compound	symmetry	case	measured	method	result
Mg$_2$NbN$_3$	No. 36	-	-	DD-r2SCANH with spin-orbit coupling	smallest vertical gap relative to the band gap E$_g$, both from DD-r2SCANH 0.16 eV
vacancy-ordered double perovskite cesium hafnium bromide	No. 225	-	-	r2SCAN+rVV10	mean atomic volume 34.6 Å3/atom
ZrMn$_4$Si$_2$	No. 136	-	-	DFT (r2SCAN)	net magnetic moment μ 0.00 μ_B/atom
chalcopyrite CuGaS2	I-42d	-	volume 18.75 Å³/atom (diffraction)	DFT (r2SCAN)	mean atomic volume 18.6 Å3/atom
B20 manganese monosilicide	No. 198	-	saturation moment per atom 0.2 μB (below Curie temperature)	DFT (r2SCAN)	net magnetic moment μ 1.01 μ_B/atom
ScInS$_2$	No. 166	-	-	r2SCAN+rVV10	mean atomic volume 22.3 Å3/atom
Ca$_2$SbCl	No. 166	-	-	r2SCAN+rVV10	mean atomic volume 29.4 Å3/atom
Sr2PI	R-3m	-	-	PET-OMAD, quasi-harmonic to first order (on a structure that the potential relaxed and DFT didn't)	average linear thermal expansion coefficient at room temperature (machine-learning potential) 22.3 ppm/K; Grüneisen γ (300 K, ML potential) 1.58; MLIP-predicted coefficient of thermal expansion α$_a$ at room temperature 11.0 ppm/K; linear thermal expansion coefficient along the b axis at room temperature from a machine-learned potential 11.0 ppm/K; MLIP-predicted c-axis CTE at room temperature 44.9 ppm/K
Ca$_2$PI	No. 166	-	-	a fit to the RPA's screening (on r2SCAN's bands)	inverse screening length 1.20 Å⁻¹
vacancy-ordered double perovskite cesium titanium(IV) bromide	-	-	-	r2SCAN+rVV10	compression modulus 16 GPa
Ca$_2$BiCl	No. 166	-	-	hybrid DFT (HSE06)	calculated E$_{gap}$ 0.97 eV
LaMnSi$_2$	No. 63	-	-	DFT (r2SCAN)	formation energy per atom -0.66 eV atom⁻¹
Ba$_2$BiCl	No. 166	-	-	r2SCAN+rVV10	shear modulus of elasticity 13 GPa; Young's modulus (Y) 33 GPa
vacancy-ordered double perovskite cesium hafnium chloride	-	-	optical gap 5.6 eV (powder, photoluminescence excitation maximum of the intrinsic 375 nm emission)	hybrid DFT (HSE06)	calculated E$_{gap}$ 5.53 eV
KBiSe$_2$	No. 166	-	-	r2SCAN+rVV10	formation energy per atom -0.93 eV atom⁻¹
Ba$_2$PI	No. 166	-	-	r2SCAN+rVV10	compression modulus 30 GPa
Rb$_2$ZrBr$_6$	No. 225	-	-	r2SCAN+rVV10	density 4.14 g cm⁻³; decomposition energy (negative if stable) -78 meV per atom; cohesive energy E$_c$ 3.70 eV atom⁻¹
wurtzite-derived Mg$_2$PN$_3$	-	-	-	r2SCAN, of the electrons alone	n 1.993; Δn 0.028
vacancy-ordered double perovskite rubidium hexachlorotitanate	-	-	volume 27.13 Å³/atom (diffraction)	r2SCAN+rVV10	mean atomic volume 26.5 Å3/atom
BaAg$_2$Ge$_2$	No. 139	-	volume 22.42 Å³/atom (diffraction)	DFT (r2SCAN)	mean atomic volume 23.0 Å3/atom
vacancy-ordered double perovskite cesium zirconium bromide	-	-	-	r2SCAN+rVV10	density 4.43 g cm⁻³; decomposition energy (negative if stable) -99 meV per atom; cohesive energy E$_c$ 3.75 eV atom⁻¹
BaCu2Ge2	I4/mmm	-	-	DFT (r2SCAN)	formation energy per atom -0.34 eV atom⁻¹
Rb2TiBr6	Fm-3m	start: r²SCAN	-	GW (G0W0@r2SCAN)	calculated E$_{gap}$ 3.47 eV
CaCu$_2$Sn$_2$	No. 139	-	-	DFT (r2SCAN)	density 6.29 g cm⁻³; cohesive energy E$_c$ 3.58 eV atom⁻¹; Fermi-level density of states 0.311 per eV per atom